[MACE-MPA-0 (machine-learned potential)] Sr3Cu2Zn2Sb4 in P-3m1: atomic volume = 27.0 Å^3/atom
[WC] B-Ta2O5 in C2/c, no. 15: atomic volume = 11.8 Å^3/atom; vs observed: Ta2O5 (Pmmm): volume 12.73 Å³/atom (diffraction)
[r²SCAN] Mg2Zn3S5 in Imm2, +0.5% uniaxial strain along [010]: atomic volume = 20.8 Å^3/atom
[GGA-PBEsol] In6WO12 in R-3, +3.6% uniaxial strain along [0001]: atomic volume = 12.5 Å^3/atom; vs observed: unstrained In6WO12 (R-3): volume 12.19 Å³/atom (diffraction)
[rev-vdW-DF2] NbPtSe2Te2 in P-3m1, no. 164: atomic volume = 23.8 Å^3/atom
[PET-OMat-S (machine-learned potential)] Ca2Si3O8 in C2/m: atomic volume = 10.7 Å^3/atom
[GGA-PBEsol] Cu5Al4 in I4/mmm, no. 139, -1% strain applied along the [100] axis: atomic volume = 12.9 Å^3/atom
[optB86b-vdW] Ta2CrOs in P4/mmm: atomic volume = 15.3 Å^3/atom
[SOGGA] NbPt3 in Pm-3m, -0.75% uniaxial strain along [001]: atomic volume = 15.2 Å^3/atom; vs observed: unstrained NbPt3 (P21/m): volume 15.35 Å³/atom (diffraction)
[GGA-PBEsol] Ta3Nb7 in C2/m, no. 12, +0.5% equibiaxial strain in (010): atomic volume = 17.6 Å^3/atom
[r²SCAN] La4NiO8 in Cmmm: atomic volume = 13.8 Å^3/atom
[r²SCAN] TlCoF6 in R-3: atomic volume = 13.3 Å^3/atom
[HISS] SrLa4Mg in P4/mmm, no. 123: atomic volume = 39.9 Å^3/atom
[rev-vdW-DF2] CdI2-type HfS2, -2% strain applied along the [0001] axis: atomic volume = 21.6 Å^3/atom
[MACE-MPA-0 (machine-learned potential)] CaZrNb2O8 in I-4m2, no. 119: atomic volume = 14.4 Å^3/atom
[PET-OMAD-S (machine-learned potential)] Sr2AlNbO6 in Fm-3m, no. 225, +2.4% strain applied along the [111] axis: atomic volume = 11.9 Å^3/atom
[MACE-MPA-0 (machine-learned potential)] Sr4In3AuN4 in I4mm, +0.75% biaxial strain in the (001) plane: atomic volume = 20.9 Å^3/atom
[PET-OMat-S (machine-learned potential)] Mn5S6 in P-31c (remark: not the ground state): atomic volume = 15.6 Å^3/atom
[GGA-PBEsol] Pb2SnHg2Se5 in R3m, no. 160: atomic volume = 25.6 Å^3/atom
[PET-OMAD-S+D3(BJ) (machine-learned potential)] C14H8Se2 in P21/c, at 3 GPa: atomic volume = 9.4 Å^3/atom; vs observed: C14H8Se2 (P21/c) at ambient pressure: volume 12.07 Å³/atom (298 K, diffraction)
[r2SCAN+D3(BJ)] ZrSn2Te6 in P-3m1: atomic volume = 32.2 Å^3/atom
[r²SCAN] Y6Ga2N in Fm-3m, no. 225: atomic volume = 24.0 Å^3/atom
[PET-OMat-S (machine-learned potential)] In2GaB2N5 in R3m, no. 160: atomic volume = 11.0 Å^3/atom
[GGA-PBEsol] CuCdGe2As4 in I-4, no. 82, -2.4% equibiaxial strain in (001): atomic volume = 22.6 Å^3/atom
[PET-OMAD-S (machine-learned potential)] Sr4Zr3TiO12 in P4/mmm, no. 123, under 2 GPa: atomic volume = 13.4 Å^3/atom
[GGA-PBEsol] LaYFe2CSi2 in Cm, no. 8, -1.2% strain applied along the [010] axis: atomic volume = 15.9 Å^3/atom
[HSE06+D3(BJ)] C10H4F3NO2S in P2_1/c, no. 14, under 2 GPa: atomic volume = 10.0 Å^3/atom; vs observed: C10H4F3NO2S (P21/c) at ambient pressure: volume 11.35 Å³/atom (120 K, diffraction)
[MACE-MPA-0 (machine-learned potential)] antifluorite Rb2O: atomic volume = 26.5 Å^3/atom; vs observed: volume 25.52 Å³/atom (diffraction)
[r²SCAN] Ti2RuNi2Pt5 in P4/mmm, no. 123: atomic volume = 14.2 Å^3/atom
[BEEF-vdW] Y2Ni4AlSi3 in P-4m2, -0.8% biaxial strain in the (001) plane: atomic volume = 15.2 Å^3/atom
[GGA-PBEsol] Co3Ni2Cu2 in C2/m: atomic volume = 10.6 Å^3/atom
[r²SCAN] La2Li3AlGe4 in P-4m2, no. 115: atomic volume = 19.4 Å^3/atom